{"formula": "Nb3Se4", "sg": "P6_3/m", "xc": "r2SCAN", "cell volume per atom [Å3/atom]": 22.0, "experiment": "volume 21.48 Å³/atom (diffraction)"}
{"formula": "LiSiB", "sg": "Pnma", "case": "no spin", "xc": "r2SCAN", "density [g/cm³]": 2.39, "atomization energy per atom [eV atom⁻¹]": 4.24}
{"formula": "Zr4TcB2As", "sg": "P4/mbm", "xc": "r2SCAN", "density [g/cm³]": 7.15, "energy relative to competing phases [meV atom⁻¹]": 108, "atomization energy per atom [eV atom⁻¹]": 6.32, "DOS(E_F) [per eV per atom]": 0.12}
{"formula": "Ba3Al5", "sg": "P6_3/mmc", "xc": "r2SCAN", "cell volume per atom [Å3/atom]": 29.3}
{"formula": "AgF (argentous fluoride)", "sg": "P6_3/mmc", "xc": "r2SCAN+rVV10", "cell volume per atom [Å3/atom]": 13.8, "experiment": "AgF (Fm-3m): volume 14.89 Å³/atom (diffraction)"}
{"formula": "ZnInGaTe4", "sg": "I-4", "xc": "r2SCAN", "enthalpy of formation [eV atom⁻¹]": -0.48}
{"formula": "LiBe2AlS4", "sg": "Pmn21", "xc": "PBE", "cell volume per atom [Å3/atom]": 17.0}
{"formula": "Sc2Ta3C5", "sg": "C2/m", "xc": "PBE", "magnetic moment per atom [μ_B/atom]": 0.00}
{"formula": "ordered AgTe0.5S1.5", "sg": "Cc", "xc": "r2SCANh", "calculated direct gap E_g^dir [eV]": 2.27, "calculated electronic band gap E_g with SOC included [eV]": 2.23, "density [g/cm³]": 5.12, "energy relative to competing phases [meV atom⁻¹]": -31}
{"formula": "CsYW2O8", "sg": "P-3m1", "xc": "HSE06", "cell volume per atom [Å3/atom]": 22.2}
{"formula": "FeF3 (ferric fluoride)", "sg": "Cmmm", "xc": "r2SCAN+U", "density [g/cm³]": 3.02, "experiment": "FeF3 (hexagonal): density 3.52 g/cm³"}
{"formula": "monoclinic As2Se3", "sg": "P21/c", "xc": "r2SCAN+D4", "enthalpy of formation [eV atom⁻¹]": -0.14, "experiment": "formation enthalpy -86.11 kJ/mol (powder, 298.15 K, fluorine combustion calorimetry)"}
{"formula": "EuIr6B4", "sg": "P6/mmm", "xc": "r2SCAN", "density [g/cm³]": 14.32, "atomization energy per atom [eV atom⁻¹]": 6.78, "DOS(E_F) [per eV per atom]": 0.64}
{"formula": "SiS2", "sg": "R3", "xc": "HSE06+D3", "calculated E_g [eV]": 4.07}
{"formula": "YCo3Pt2", "sg": "P6/mmm", "xc": "r2SCAN", "cell volume per atom [Å3/atom]": 15.6}
{"formula": "TiCrGe", "sg": "P-62m", "xc": "r2SCAN+rVV10", "magnetic moment per atom [μ_B/atom]": 0.57}
{"formula": "MgTiWB6", "sg": "R3m", "xc": "PBE", "magnetic moment per atom [μ_B/atom]": 0.00}
{"formula": "LiHC2O4·H2O", "sg": "P1", "xc": "HSE06", "calculated E_g [eV]": 5.12}
{"formula": "Ta2CN2", "sg": "P-3m1", "xc": "r2SCAN+rVV10", "magnetic moment per atom [μ_B/atom]": 0.00}
{"formula": "Cu3TaS4", "sg": "P-43m", "xc": "r2SCAN", "enthalpy of formation [eV atom⁻¹]": -0.65}
{"formula": "ErHf2B6", "sg": "P6/mmm", "xc": "PBE", "bulk modulus [GPa]": 221}
{"formula": "Ti4GaC3", "sg": "P63/mmc", "xc": "r2SCAN", "magnetic moment per atom [μ_B/atom]": 0.00}
{"formula": "YbMoO4Cl", "sg": "C2/m", "xc": "r2SCAN", "cell volume per atom [Å3/atom]": 16.9}
{"formula": "KAgO", "sg": "Cmc2_1", "xc": "r2SCAN", "calculated E_g [eV]": 1.70}